First-principles data

formula  symmetry  case  functional  remark  result  experimental value
AlB₂N₃  Cm, No. 8  at 10 gigapascals  mTASK  -  calculated band-gap energy 4.31 eV  -
MgTl₂SiTe₄  I4̄2m, No. 121  uniaxial strain ∥ [100]: -1.5%  DD-r2SCANH  -  calculated band-gap energy 1.44 eV  -
germanium disulfide  I4̄2d, No. 122  uniaxial strain ∥ [110]: -2.4%  MACE-MPA-0 (machine-learned potential)  -  atomic volume 25.1 Å^3/atom  unstrained GeS2 (I-42d): volume 22.88 Å³/atom (diffraction)
Ta₃Au  P4/mmm, No. 123  -  LDA+SOC  -  near-Fermi-level density of states (DOS, window half-width ≈ 0.2 eV) 0.926 states/eV per atom; average band velocity magnitude at EF 3.511 10⁵ m/s  -
ordered Hf₀.₈Zr₀.₂S₁.₈Te₀.₂  P3m1, No. 156  uniaxial strain ∥ [112̄0]: -1.5%  r2SCAN+D3(BJ)  -  near-Fermi-level density of states (DOS, window half-width ≈ 0.4 eV) 0.169 states/eV per atom; E_strain 2.080 meV atom⁻¹; uniaxial stress (+ tensile, − compressive) -1.913 GPa  -
AuNO2F6  P2/m  -  r2SCAN+D3(BJ)  doubtful  electron effective mass m* 2.17 m_e  -
Ru₂CuAl  Pmmm, No. 47  at the lattice parameters of Pt₂CuAl  HSE06  -  calculated band-gap energy 0.00 eV  -
CaMgS2  P4/mmm  -  PET-OMAD-S (machine-learned potential)  without LO-TO splitting  top zone-centre optical mode 317 cm-1  -
Al4PNSb2  Amm2  -  HSE06  -  near-Fermi-level density of states (DOS, window half-width ≈ 0.2 eV) 0.151 states/eV per atom  -
LuCoC2  Amm2  +1.5% shear strain between [001] and [010]  PBEsol  doubtful: the differences between the cells may be largely numerical noise or rounding; without LO-TO splitting  top zone-centre optical mode 1325 cm-1  -
KNbTe2  P63/mmc  -  PBEsol  -  reciprocal of the direction-averaged inverse hole effective mass 0.691 m_e; arithmetic mean of the Voigt and Reuss shear moduli 30.95 GPa; Young's modulus E in the Hill approximation 76.42 GPa; C11 87.45 GPa; C12 27.80 GPa  -
ordered In₀.₂Ga₀.₄Al₀.₄Sb  I4̄m2, No. 119  -  r2SCAN  -  frequency of the lowest Γ-point optical mode (negative values denote imaginary frequencies) 40.73 cm-1; average κL at 300 K 16.34 W/mK; κph(300 K) perpendicular to the c axis 19.26 W/mK; average κL at 300 K (isotopically pure) 16.58 W/mK  -
ordered Ba₂ZnSb₀.₅As₀.₅Bi  Cm, No. 8  -  PET-OMAD-S (machine-learned potential)  without LO-TO splitting  top zone-centre optical mode 211 cm-1  -
AlHf₄N₄  I4/m, No. 87  -  r2SCAN-L  -  calculated band-gap energy 0.00 eV  -
KNa2CdH5  Immm  -  r2SCAN  -  frequency of the lowest Γ-point optical mode (negative values denote imaginary frequencies) 67.16 cm-1; direction-averaged optical dielectric constant 3.698; direction-averaged n(0) 1.923  -
Nb₂PtAl₃  P3m1, No. 156  -  r2SCAN-L  -  formation energy from the elements -0.25 eV per atom  -